DFT results

## tetragonal hafnium titanate (HfTiO4) [P4/mmm, tetragonal]
r2SCAN+D3(BJ)-ATM results
enthalpy of formation: -3.38 eV atom⁻¹
experiment: HfTiO4 (orthorhombic alpha-PbO2 type, disordered, Pbcn): formation enthalpy -2034 kJ/mol (powder, 298 K, oxide-melt solution calorimetry with tabulated oxide enthalpies)

## ZrPtSi [Pnma], +0.75% biaxial strain in the (001) plane
DFT-PBEsol results
atomic volume: 16.2 Å^3/atom
experiment: unstrained ZrPtSi (Pnma): volume 16.17 Å³/atom (295 K, diffraction)

## tetragonal Ni5Pd3 [I4/mmm, tetragonal], +0.5% biaxial strain in the (001) plane
DFT-PBEsol results
electronic DOS in a window of about ±0.2 eV centered on the Fermi energy: 1.698 states/eV per atom
spin polarization around the Fermi energy: -79.23 %
maximum site-projected spin moment: 0.813 μB

## orthorhombic SnGe2Te3 [Immm, orthorhombic]
WC results
remark: doubtful: the gap is so narrow that the bands may be crossed or inverted
calculated energy gap: 0.10 eV

## monoclinic germanium carbide (GeC) [Cm, monoclinic]
DFT-PBE results
minimum distance from Ge to any other atom: 1.965 Å

## InGaN2 [P3m1], +0.75% uniaxial strain along [1-100]
DFT-PBEsol results
remark: doubtful: the gap is so narrow that the bands may be inverted
m_h* (harmonic average over directions): 0.139 m_e

## InScZnO4 [R3m], +0.8% biaxial strain in the (11-20) plane
DFT-PBE results
m_h* (harmonic average over directions): 1.839 m_e

## rock-salt HfN [Fm-3m], +0.5% biaxial strain in the (001) plane
SevenNet-l3i5 (machine-learned potential) results
energy difference ΔE with respect to the unstrained lattice: 0.983 meV/atom
average of the two in-plane principal stresses (tension taken as positive): 2.674 GPa